DFT results

## β-As2Te3 (R-3m), -0.8% biaxial strain in the (0001) plane
r2SCAN+D3(BJ) results
V/N: 28 A^3/atom
measured: unstrained As2Te3 (C2/m): volume 28.45 Å³/atom (diffraction)

## ordered Rb0.5Na0.5ZnSb (P-3m1)
GAM results
V/N: 33 A^3/atom